optB88-vdW gives BaPdGe3 in I4mm, No. 107 (under uniaxial strain of -1% in the [110] direction) a volume of 22.6 Å³/atom. r2SCAN meta-GGA predicts that ilmenite-type ZnSnO3 in R-3 has a volume of 11.4 Å³/atom. MACE-MPA-0 (machine-learned potential) gives MoRuNi2 in Pmm2, No. 25 a volume of 12.7 Å³/atom. AM05 predicts that La2ZnGa3Al4 in P-4m2, No. 115 has a volume of 19.8 Å³/atom. SevenNet-l3i5 (machine-learned potential) predicts that Rb2NiBr5 in I4mm, No. 107 has a volume of 35.6 Å³/atom. SevenNet-0 (machine-learned potential) predicts that ordered Cd2Sn0.5Si0.5O4 in P2/m, No. 10 has a volume of 12.3 Å³/atom. r2SCAN meta-GGA gives ordered PbS0.8Te0.2 in R-3m, No. 166 a volume of 28.1 Å³/atom. SevenNet-0 (machine-learned potential) gives CdGaAlSSe3 in P1 (+1% biaxial strain in the (001) plane) a volume of 26.3 Å³/atom. HSE06 hybrid DFT gives CaAg5Mg in I-4m2, No. 119 a volume of 20.4 Å³/atom. MACE-MPA-0 (machine-learned potential) gives Cr2Mn3Al in P4/mmm (+3% biaxial strain in the (001) plane) a volume of 12.3 Å³/atom. r2SCAN+D3(BJ) predicts that YRh in P63/mmc, No. 194 has a volume of 21.7 Å³/atom. In experiments on YRh (Pm-3m), the volume is 19.77 Å³/atom (diffraction). r2SCAN meta-GGA predicts that ZrTi3N2S2 in P3m1 has a volume of 12.9 Å³/atom. r2SCAN meta-GGA gives NiSn in P63/mmc, No. 194 a volume of 17.0 Å³/atom. Experiment gives NiSn (P63/mmc) a volume of 18.18 Å³/atom (diffraction). BEEF-vdW gives Ga2O3 in R3m (-0.5% biaxial strain in the (0001) plane) a volume of 10.7 Å³/atom. When unstrained Ga2O3 (C2/m) is measured, the volume is 10.44 Å³/atom (273 K, diffraction). DFT-LDA gives BaCdBiH in P3m1 a volume of 25.0 Å³/atom. r2SCAN meta-GGA gives Ga4P2AsSb in P-4m2 a volume of 22.8 Å³/atom.